Computed values

crystal, space group, measured, theory, volume [Å3/atom]
α-V2O5, Pmmn, volume = 12.91 Å³/atom (diffraction), PBE+D3(BJ), 13